Simulation summary

Within r2SCAN meta-GGA, BSnZr<sub>2</sub> (P6<sub>3</sub>/mmc) is found to have a magnetization M of 0.00 μ_B/atom. BiPd<sub>2</sub>Y (Fm-3m) was studied in r²SCAN, for the best-conducting or the mean polarisation (remark: above a zero of ε1 at 0.60 eV that is too damped to count), where its lowest plasmon energy for the most conductive or the average polarisation equals 12.26 eV. F<sub>6</sub>Mg<sub>2</sub>NaRb (I4mm) was studied in r2SCAN meta-GGA, where its D<sub>calc</sub> equals 3.54 g/cc, its energy relative to competing phases equals 36 meV atom⁻¹ and its cohesion energy equals 4.54 eV atom⁻¹. ZrCl4 (Pca21) was studied in HSE06+D3, where its theoretical minimum direct band gap equals 4.91 eV, its D<sub>calc</sub> equals 2.89 g/cc and its energy relative to competing phases equals -406 meV atom⁻¹. As measured, ZrCl4 (monoclinic, P2/c) has a density of 2.803 g/cm³ (288 K). BiLiRb₂F₆ (P4/mmm, No. 123) was studied in HSE06 hybrid DFT, where its min ω<sub>opt</sub>(Γ) equals -103 1/cm and its ω<sub>max</sub>(Γ) without LO-TO splitting equals 433 1/cm. Within r2SCAN meta-GGA, AgTaO3 (F-43m) is found to have a static dielectric constant ε<sub>0</sub> of 288.4. Experiment gives AgTaO3 (R3c) a static permittivity of 150 (powder, dielectric measurement at 1 MHz). AsCu<sub>2</sub>K (P4/nmm) was studied in r2SCAN meta-GGA, where its formation energy equals -0.25 eV atom⁻¹. CaRh2As2 (I4/mmm) was studied in DFT (PBEsol), where its D<sub>calc</sub> equals 7.50 g/cc and its density of states at the Fermi energy equals 0.67 per eV per atom. Within HSE06 with spin-orbit coupling, Ca2CdBiAs (Cmc21) is found to have an overall uniaxial spin fraction at the conduction band minimum in HSE06 of 85 %, an E<sub>g</sub>^dir − E<sub>g</sub> (HSE06+SOC) of 0.01 eV and a valley splitting energy at the top of the valence band with the HSE06 hybrid functional of 0.000 meV. Within r²SCAN+rVV10, Rb2TlAgBr6 (P21/c) is found to have a largest principal effective mass of holes of 1.19 mₑ, a VB1–VB2 splitting at the VBM of 0.04 eV, a minimum CB to CB+1 separation ΔE<sub>min</sub> around the CBM of 1.25 eV, a minimum energy spacing between the highest and second-highest valence bands near the band edge of 0.00 eV, a magnitude of the exchange splitting of the conduction band edge of 0.00 eV and an energy separation between the VBM and the opposite-spin valence band edge of 0.00 eV. Within PBEsol, quasi-harmonic to first order, AgZn (Pnma) is found to have an α<sub>L</sub> (directional mean, 300 K, PBEsol) of 20.6 10⁻⁶/K and a mode-averaged Grüneisen parameter at 300 K calculated with the PBEsol functional of 2.55. Within r2SCAN meta-GGA, BaRa<sub>3</sub> (Pm-3m) is found to have a formation energy of 0.03 eV atom⁻¹.